DFT results

With RPBE, we obtain for full-Heusler LiRhGa2 a lattice constant a of 6.1358 Å. Experiment gives it a = 6 Å (single crystal, 295 K, single-crystal X-ray diffraction).
With r²SCAN+rVV10, we obtain for Sr-substituted polar orthorhombic HfO2 with Sr on 3.12% of cation sites and 1.56% of the O sites vacant to compensate it ((001) layer biaxially strained by -3%, one Hf31SrO63 quasirandom cell, no configurational averaging) (remark: not checked against measurements) a lattice constant a of 5.086 Å, a lattice constant b of 4.872 Å and a lattice constant c of 5.172 Å.
Calculations on wurtzite-phase AlN ((0001)-oriented film, +1% biaxial strain) with r²SCAN+rVV10 (remark: not checked against measurements) yield a lattice constant a of 3.135 Å and a lattice constant c of 4.944 Å.
With r²SCAN+rVV10, we obtain for TbScO3 perovskite (stress-free Pnma crystal, a ≤ b ≤ c along the pseudocubic cell edges) a lattice constant a of 3.938 Å, a lattice constant b of 3.938 Å, a lattice constant c of 3.942 Å and a volume per formula unit of 61.06 Å³.
With GGA-PBEsol, we obtain for perovskite CaZrO3 ((001) film at -3% biaxial strain, space group P21/m, pseudocubic axes a ≤ b) (remark: not checked against measurements) a lattice constant a of 3.871 Å, a lattice constant b of 3.871 Å, a lattice constant c of 4.082 Å, a volume per formula unit of 61.14 Å³, a mean bond angle at the anions that join octahedra of 143.4 degrees and a largest deviation of a cell angle from 90° of 2.0 degrees.
Calculations on wurtzite GaN in which Ca replaces 6.25% of the cations and 2.08% of the N sites are left vacant for charge compensation (zero stress, one Ga45Ca3N47 special quasirandom structure (SQS)) with r²SCAN (remark: not checked against measurements) yield a lattice constant a of 3.223 Å and a lattice constant c of 5.220 Å.
With r²SCAN, we obtain for planar-constrained hexagonal h-GaN with 25% of the cations replaced by Sc (epitaxial constraint: wurtzite-phase (0001), biaxial strain -3%, single quasirandom configuration, Ga36Sc12N48) (remark: not checked against measurements) a lattice constant a of 3.175 Å and a lattice constant c of 5.615 Å.
With GGA-PBEsol, we obtain for MgO:Be (rock salt, 1 Be_Mg in 16 f.u.) ((111) film clamped to the lattice of TiN, space group Cm, pseudocubic axes a ≤ b ≤ c) (remark: not checked against measurements) a lattice constant a of 4.201 Å, a lattice constant b of 4.201 Å, a lattice constant c of 4.201 Å, a volume per formula unit of 18.53 Å³ and a largest deviation of a cell angle from 90° of 0.3 degrees.
Calculations on gallium-doped wurtzite ZnO (8.33% of the cation sites) with 4.17% compensating cation vacancies (zero stress, one Zn42Ga4O48 special quasirandom structure (SQS)) with DFT-LDA (remark: not checked against measurements) yield a lattice constant a of 3.189 Å and a lattice constant c of 5.133 Å.
Calculations on zinc blende Al0.75Sc0.25N with Zn on 8.33% of the cation sites and Si on 8.33% of the cation sites (stress-free, one quasi-random Al28Sc12Si4Zn4N48 cell) with GGA-PBEsol (remark: not checked against measurements) yield a lattice constant a of 4.491 Å.
Calculations on Sr-substituted polar orthorhombic ZrO2 with Sr on 3.12% of cation sites and 1.56% of the O sites vacant to compensate it ((111) layer biaxially strained by -1%, one Zr31SrO63 quasirandom cell, no configurational averaging) with GGA-PBEsol (remark: not checked against measurements) yield a lattice constant a of 5.244 Å, a lattice constant b of 5.038 Å and a lattice constant c of 5.078 Å.
Calculations on lutetium-doped zinc blende Ga0.75Sc0.25N, 4.17 at.% on the cation sublattice (zero stress, one Ga34Sc12Lu2N48 special quasirandom structure (SQS)) with r²SCAN (remark: not checked against measurements) yield a lattice constant a of 4.619 Å.
Calculations on w-AlN:B with B at 2.08% of cation sites (zero stress, one Al47BN48 special quasirandom structure (SQS)) with r²SCAN+rVV10 (remark: not checked against measurements) yield a lattice constant a of 3.093 Å and a lattice constant c of 4.956 Å.
Calculations on anion-substituted WZ Al0.75Sc0.25N ([As] = 4.17% of anions) (zero stress, one Al36Sc12N46As2 special quasirandom structure (SQS)) with DFT-LDA (remark: not checked against measurements) yield a lattice constant a of 3.235 Å and a lattice constant c of 4.992 Å.
Calculations on orthorhombic LaAu (Pnma) (a > c > b) with r²SCAN yield a lattice constant a of 7.633 Å, a lattice constant b of 4.872 Å and a lattice constant c of 5.939 Å. In experiments on it, a = 7.605 Å (single crystal, 295 K, single-crystal X-ray diffraction, on the paper's own axes).
With GGA-PBEsol, we obtain for Rh (Fm-3m) a lattice constant a of 3.7803 Å. Experiment gives Rh (Fm-3m) a = 3.803 Å (fcc, 298 K).